Computed values

DFT-r2SCAN gives a two-dimensional structure of ordered Hf₀.₅Zr₀.₅Se₂ (in-plane ε_xx = ε_yy = +2.4%) an EA of 5.0 eV.
PET-MAD-S 1.6 (machine-learned potential) gives ordered BiTe₀.₂₅Se₀.₇₅ in R3̄m a softest optical mode frequency at q = 0 (negative if unstable) of 36.74 cm-1.
DFT-PBEsol predicts that MgZnGeSb₂ in P6̄m2 (P = 1 GPa) has a mean atomic volume of 25 A^3/atom.
DFT (LDA) gives zinc blende SiC a mean atomic volume of 10 A^3/atom. In the lab, it shows a volume of 10.35 Å³/atom (diffraction).
DFT-PBEsol gives Ti₂TaVO₈ in Pmm2 a maximum distance from Ti to its first-shell neighbors of 1.985 Å.
DFT-r2SCAN gives ordered GeSe₀.₅Te₀.₅ in Pmn2₁ (+1.12% [001]/[010] shear strain) an effective mass of electrons of 0.36 m_0.
DFT-PBE gives CsPd₂F₅ in Imma a maximum distance from Cs to its first-shell neighbors of 3.340 Å.
DFT (LDA) predicts that TlP in Pm3̄m has a mean density of states in a window of roughly ±0.2 eV centred on E_F of 0.609 states/eV per atom.
GFN1-xTB (tight binding) gives ordered Zr₀.₂Ti₀.₈N in R3̄m a C44 of 115.0 GPa.
DFT-PBEsol gives V2H in C2/m (+1% biaxial strain in the (001) plane) a mean atomic volume of 9 A^3/atom.
AM05 predicts that CoPd in C2/m has a mean density of states in a window of roughly ±0.2 eV centred on E_F of 1.226 states/eV per atom, a mean carrier speed at the Fermi energy of 2.605 10⁵ m/s, a DOS spin polarization near E_F of -78.37 % and a largest single-site spin moment (m_max) of 1.913 Bohr magnetons. When CoPd (alloy, Fm-3m) is measured, the ordered moment is 2 μB (for Co, neutron diffuse scattering).
MACE-MPA-0+D3(BJ) (machine-learned potential) predicts that InAl₅P₆ in P31m has a C44 of 34.20 GPa, a Voigt-Reuss-Hill Poisson ratio ν_VRH of 0.312, a theoretical Vickers hardness (H_v, empirical model) of 6.030 GPa, a longitudinal sound velocity v_l (polycrystalline) of 7.149 km/s, a polycrystalline shear wave velocity of 3.739 km/s and a Debye temperature from elastic constants of 450.6 K.
GLLB-SC gives ordered SnS₁.₂₅Se₀.₇₅ in P3m1 (+1% isotropic strain within the (0001) plane) an orientationally averaged effective hole mass (harmonic average) of 0.663 m_0.
MACE-MPA-0 (machine-learned potential) predicts that Ta3Mo2C5 in Immm has a softest optical mode frequency at q = 0 (negative if unstable) of -90.87 cm-1.
DFT-PBE predicts that MgCd₂SeTe₂ in P3m1 has a calculated E_g (direct) of 0.496 eV.
DFT (LDA) predicts that BaSrTi2S6 in P-6m2 has a calculated energy gap of 0.0 eV.
PET-OMat-S (machine-learned potential) gives Ru3Pt2Ni3 in P4mm a C44 of 151.2 GPa.
DFT-PBE gives α-Cs₃Sb₂Cl₉ in P3̄m1 a calculated E_g (direct) of 2.485 eV. Measurements on Cs3Sb2Cl9 (orthorhombic beta phase, Pnma) find an optical gap of 2.86 eV (UV-vis absorption).
DFT (LDA) predicts that Na₃LiZn₂S₄ in Imm2 (P = 20 GPa) (remark: doubtful) has an orientationally averaged effective hole mass (harmonic average) of 0.609 m_0.
DFT-r2SCAN gives Ba2TiSnO6 in P4/mmm a calculated energy gap of 2.2 eV.
DFT-PBEsol gives ordered Li₃P₀.₅As₀.₅ in P4/mmm a heat of formation of -0.5 eV atom⁻¹.
DFT-PBE gives CuInSn in I4mm (P = 3 GPa) a calculated energy gap of 0.0 eV.
GFN1-xTB (tight binding) gives ZrV4N5 in R-3m (remark: doubtful: it relaxed to a cell whose proportions differ from the given one's by over 8%; without LO-TO splitting) a highest-frequency Γ mode without LO–TO splitting of 512 cm-1.
DFT-PBE gives rutile SnO2 in P42/mnm a heat of formation of -1.6 eV atom⁻¹. Measurements on it find a formation enthalpy of -577.63 kJ/mol (tetragonal, 298 K).